compound & symmetry & case & theory & result & experiment \\
\hline
HfCo4Ge6 & I-42m & -0.5% uniaxial strain along [110] & r2SCAN meta-GGA & cell length a 6.133 angstrom; c 8.529 angstrom; mass density 8.799 g/cm^3; mean NN distance 2.336 angstrom; shortest Hf nearest-neighbour distance 2.774 angstrom; distance from Hf to its farthest first-shell neighbor 3.453 angstrom & - \\
Pd2Ge & P4/nmm & -1.2% biaxial strain in the (001) plane & r2SCAN meta-GGA & cell length a 3.762 angstrom; c 6.482 angstrom; mass density 10.33 g/cm^3; mean NN distance 2.452 angstrom; shortest Pd nearest-neighbour distance 2.415 angstrom; distance from Pd to its farthest first-shell neighbor 3.035 angstrom & unstrained Pd2Ge (Fe2P type, P-62m): density = 10.69 g/cm³ (X-ray density) \\
Cd$_{5}$HgS$_{5}$Te & P3m1 & pressure: 4 GPa & r2SCAN meta-GGA & cell length a 4.160 angstrom; c 20.37 angstrom; mass density 5.715 g/cm^3; mean NN distance 2.525 angstrom; shortest S nearest-neighbour distance 2.482 angstrom; distance from S to its farthest first-shell neighbor 2.534 angstrom & - \\
C$_{4}$H$_{12}$F$_{4}$O$_{2}$Se$_{2}$Sn$_{2}$ & P$\bar{1}$ & -1.2% [100] uniaxial strain & HSE06+D3 & cell length a 5.789 angstrom; length of lattice vector b 7.641 angstrom; c 7.944 angstrom; mass density 2.948 g/cm^3; mean NN distance 1.409 angstrom; shortest O nearest-neighbour distance 1.712 angstrom & - \\
intermetallic IrPd$_{2}$ & I4/mmm & pressure: 12 GPa & r2SCAN meta-GGA & cell length a 2.718 angstrom; c 11.42 angstrom; mass density 15.95 g/cm^3; mean NN distance 2.686 angstrom; shortest Ir nearest-neighbour distance 2.686 angstrom; distance from Ir to its farthest first-shell neighbor 2.718 angstrom & - \\
ordered Hf$_{0.5}$Zr$_{0.5}$SeTe & C2/m & - & rVV10 & cell length a 14.64 angstrom; length of lattice vector b 3.902 angstrom; c 6.755 angstrom; mass density 6.497 g/cm^3; mean NN distance 2.778 angstrom; β (conventional cell) 115.2 deg & - \\
geikielite (MgTiO3) & R-3 & -3% uniaxial strain along [0001] & HSE06 hybrid DFT & cell length a 5.071 angstrom; c 13.45 angstrom; mass density 3.997 g/cm^3; mean NN distance 1.896 angstrom; shortest Ti nearest-neighbour distance 1.862 angstrom; distance from Ti to its farthest first-shell neighbor 2.073 angstrom & unstrained MgTiO3 (R-3): a = 5.057, c = 13.903 Å (diffraction), density = 3.89 g/cm³ \\
CoNiGe$_{2}$Si$_{2}$ & R3m & pressure: 7.5 GPa & r2SCAN meta-GGA & cell length a 3.809 angstrom; c 18.83 angstrom; mass density 6.717 g/cm^3; mean NN distance 2.285 angstrom; shortest Si nearest-neighbour distance 2.225 angstrom; distance from Si to its farthest first-shell neighbor 2.340 angstrom & - \\